First-principles data

intermetallic Ti$_3$W$_5$ (Pmm2) by hybrid DFT (HSE06) -> density of states within about 0.2 eV of the Fermi level 0.783 states/eV per atom
CoSb$_3$ (cobalt antimonide) (Im$\bar{3}$), at p = 0.5 GPa by DFT (PBEsol) (remark: without LO-TO splitting) -> top optical phonon 278 cm⁻¹ [measured: CoSb3 (skutterudite, Im-3) at ambient pressure: highest zone-centre phonon 275 cm⁻¹ (infrared-active Fu mode, far-infrared reflection)]
intermetallic AuCu$_3$ (Pmmm) by DFT (PBEsol) -> volume 13 Å³ per atom [measured: AuCu3 (Pm-3m): volume 13.08 Å³/atom (diffraction)]
BaPd$_2$P$_4$ (barium palladium phosphide) (I4/mmm) by DFT (PBEsol) (remark: without LO-TO splitting) -> top optical phonon 495 cm⁻¹
SnGe3C2 (Cm), at 8 GPa by DFT (r2SCAN) -> volume 15 Å³ per atom
NbRh (Pm-3m), on the lattice of MnRh by vdW-DF-cx+SOC -> theoretical band gap 0.0 eV [measured: unstrained NbRh (phase not stated): band gap 0 eV (a metal, no gap)]
intermetallic Sc$_2$Mn$_2$RuSn (C2/m) by PBEsol+DMFT -> largest lasting moment of a d shell in the paramagnet 3.066 μB, largest instantaneous moment of a d shell 3.308 μB
intermetallic ReOs$_7$ (P$\bar{6}$m2) by DFT (PBEsol) -> bulk modulus 440 GPa
Cs2BaCaZnSe4 (Cm), +2% biaxial strain in the (010) plane by DD-r2SCANH -> theoretical band gap 3.4 eV
S$_2$SnTe$_2$Zr (Cm) by r2SCAN+D3(BJ) (remark: without LO-TO splitting) -> top optical phonon 311 cm⁻¹
RbMgH3 (R-3m) by DFT (r2SCAN) -> volume 15 Å³ per atom
intermetallic Ta$_2$NbOs$_3$Rh$_6$ (C2/m) by PET-OMAD-S (machine-learned potential) -> bulk modulus 281 GPa
intermetallic RuRh$_3$ (P4/mmm) by hybrid DFT (HSE06) (remark: doubtful: it includes the strain energy of another functional's geometry) -> energy of formation 0.0 eV per atom
Sr2CuIrIn4 (Amm2) by DFT-LDA (remark: doubtful: it includes the strain energy of another functional's geometry) -> energy of formation -0.4 eV per atom
CdHgBe$_2$Te$_4$ (cadmium mercury beryllium telluride) (P3m1) by DFT (r2SCAN) -> energy of formation -0.3 eV per atom
Cl$_2$Cs$_2$F$_3$Zn (Cmmm) by SevenNet-l3i5 (machine-learned potential) -> elastic Debye temperature 178.2 K
CsTlI2 (R3m) by DFT-LDA -> theoretical smallest direct gap 2.561 eV
intermetallic WInAl$_2$ (I4/mmm) by hybrid DFT (HSE06) (remark: doubtful: the cell is unstable against strain in DFT) -> elastic constant C11 109.7 GPa, elastic constant C12 251.2 GPa, elastic constant C13 79.86 GPa, elastic constant C33 257.2 GPa, elastic constant C44 68.49 GPa
MgZnPb$_2$As$_4$ (magnesium zinc lead arsenide) (I$\bar{4}$), +2.4% strain applied along the [100] axis by hybrid DFT (HSE06) -> energy relative to the unstrained cell 2.425 meV/atom, uniaxial stress, positive in tension 1.013 GPa
Ag$_4$GeSiTe$_6$ (Cm) by DFT (r2SCAN) -> lowest optical phonon at the zone centre (negative if imaginary) 21.40 cm⁻¹
intermetallic Mg$_2$AgZn$_3$ (R$\bar{3}$m) by DFT (PBEsol) -> density of states within about 0.2 eV of the Fermi level 0.270 states/eV per atom
intermetallic Sr$_2$PdAl$_2$Ga (P$\bar{6}$m2) by PET-OMat-S (machine-learned potential) -> shear modulus (Hill average) 21.94 GPa, Young's modulus (Hill average) 56.40 GPa, elastic constant C11 88.92 GPa, elastic constant C12 43.72 GPa, elastic constant C13 27.73 GPa, elastic constant C33 47.01 GPa
Mo$_3$S$_3$Se$_2$Te (P3m1), +0.8% strain applied along the [1$\bar{1}$00] axis by DFT-LDA -> volume 19 Å³ per atom
TaMo7 (P4/mmm) by hybrid DFT (HSE06) -> elastic constant C33 516.2 GPa, elastic constant C44 113.0 GPa, Poisson's ratio (Hill average) 0.293, longitudinal speed of sound in a polycrystal 6.370 km/s, transverse speed of sound in a polycrystal 3.445 km/s, elastic Debye temperature 457.3 K
NaAsF6 (R-3) by GLLB-SC -> theoretical band gap 9.6 eV
HfS$_6$Sn$_3$Te$_2$ (P3m1) by rVV10 -> energy of formation -0.6 eV per atom
intermetallic V$_3$Cr$_2$W$_7$ (Immm) by DFT (r2SCAN) -> volume 14 Å³ per atom
intermetallic BaMgZn$_2$Ga$_2$ (P$\bar{3}$m1) by PET-OMat-S (machine-learned potential) -> bulk modulus 41 GPa
intermetallic CoCu$_8$ (I4/mmm) by DFT (PBEsol) -> lowest optical phonon at the zone centre (negative if imaginary) 153.7 cm⁻¹
CdPbSn$_2$Te$_4$ (cadmium lead tin telluride) (P2/m) by hybrid DFT (HSE06) -> volume 32 Å³ per atom
wurtzite AsB (P6$_3$mc), -1.5% strain applied along the [0001] axis by DFT (r2SCAN) -> mean transverse strain 0.091 %
BaSr$_3$O$_4$ (barium strontium oxide) (P6$_3$/mmc) by PET-OMAD-S (machine-learned potential) -> energy of mixing from BaO and SrO in the P63/mmc structure 36.86 meV/atom